First-principles data

Q: What does GGA-PBE give for ordered BiTa0.5Nb0.5O4 (Pm)?
A: The formation energy is -1.91 eV/atom.

Task: estimate the SCAN result for RbLuAsI (R3m) (at 4 GPa).
Answer: calculated band gap 2.19 eV

Q: What does HSE06 hybrid DFT give for B2PAs (P-4m2)?
A: The calculated smallest direct gap is 2.030 eV.

Q: What does GGA-PBEsol give for ordered Mg0.5Zn0.5Se (Cm) (ε_[001] = +1.2%, uniaxial)?
A: The mean electron effective mass is 0.14 m_e.

Task: estimate the GGA-PBE result for B2 W0.5Mo0.5 (under biaxial strain of +0.75% in the (001) plane).
Answer: lowest optical phonon at the zone centre (negative if imaginary) 177.6 cm⁻¹

Q: What does PET-OMAD-S+D3(BJ) (machine-learned potential) give for ScInAl2N4 (P-42m)?
A: The formation energy is -1.17 eV/atom.

Task: estimate the GGA-PBEsol result for hafnium germanate (P2/c) (remark: doubtful).
Answer: hole mass (harmonic mean over directions) 2.463 m_e

Q: What does GGA-PBE give for MgCu2-type ScAl2 (at p = 5 GPa)?
A: The density of states within about 0.2 eV of the Fermi level is 0.598 states/eV per atom.

Q: What does GW (G₀W₀@PBE) give for ordered Hf0.5Zr0.5O2 (P-4m2)?
A: The calculated band gap is 5.88 eV.

Measurements on Si3N4 (P63/m) find a C44 of 108 GPa (single crystal, Brillouin scattering).
Q: What does SevenNet-l3i5 (machine-learned potential) give for beta-silicon nitride (P63/m) (initial structure: P63)?
A: The elastic constant C44 is 97.89 GPa and the energy relative to the P63/m structure is 0.00 meV/atom.

Q: What does GGA-PBE give for InGa2PAs2 (P3m1)?
A: The formation energy is -0.29 eV/atom.

Task: estimate the SevenNet-0 (machine-learned potential) result for LaFe2Pb2 (I4/mmm).
Answer: volume 21.7 Å³/atom

Q: What does MACE-MPA-0 (machine-learned potential) give for orthorhombic tridymite (silica) (C2221) ((001)-plane biaxial strain: +1.5%, cell clamped out of plane)?
A: The energy relative to the unstrained cell is 1.455 meV/atom and the mean in-plane stress, positive in tension is 0.983 GPa.

Task: estimate the GGA-PBEsol result for FeTeSe (Pmn21) (remark: doubtful: the gap is so narrow that the bands may be inverted).
Answer: hole mass (harmonic mean over directions) 0.527 m_e

Q: What does GGA-PBEsol give for NaAgBr2 (P4/mmm) (on the lattice of NaAgCl2)?
A: The mean distance to the nearest neighbour is 2.745 Å and the mean distance from the Br site to its 6 nearest neighbours is 2.750 Å.

Task: estimate the r2SCAN meta-GGA result for ordered Ta0.5Nb0.5P (C2).
Answer: lattice constant a 4.709 Å, lattice constant b 11.43 Å, lattice constant c 7.443 Å, density 8.801 g/cm³, mean distance to the nearest neighbour 2.532 Å and β of the conventional cell 108.4 °

Q: What does GGA-PBEsol give for CrWMoO9 (P2/m)?
A: The formation energy is -1.79 eV/atom.

Q: What does PET-OMAD-S+D3(BJ) (machine-learned potential) give for ordered In0.125Ga0.875Se0.875S0.125 (P3m1)?
A: The formation energy is -0.52 eV/atom.

Q: What does GFN1-xTB (tight binding) give for CoPtNi2Si4 (Pm) (remark: doubtful: it relaxed to a cell whose proportions differ from the given one's by over 8%)?
A: The bulk modulus is 124 GPa.

Q: What does DFT-LDA give for TaW4N5 (R-3m) (at p = 8 GPa)?
A: The density of states within about 0.2 eV of the Fermi level is 0.644 states/eV per atom.

Q: What does rSCAN give for ordered W0.75Mo0.25S0.75Se1.25 (P3m1) (remark: doubtful: it includes the strain energy of another functional's geometry)?
A: The formation energy is -0.75 eV/atom.

Task: estimate the GGA-PBE result for MnNb2O6 (P42/mnm).
Answer: net magnetic moment 0.56 μB/atom

Q: What does AM05 give for C11b tungsten disilicide (under biaxial strain of -2.25% in the (100) plane)?
A: The density of states within about 0.2 eV of the Fermi level is 0.093 states/eV per atom, the energy relative to the unstrained cell is 25.16 meV/atom and the mean in-plane stress, positive in tension is -13.54 GPa.

Task: estimate the GGA-PBEsol result for ordered In0.5Ga0.25Al0.25O (P-3m1).
Answer: density 6.638 g/cm³, mean distance to the nearest neighbour 2.040 Å, lattice constant a 2.947 Å, lattice constant c 12.99 Å and mean distance from the In site to its 2 nearest neighbours 2.256 Å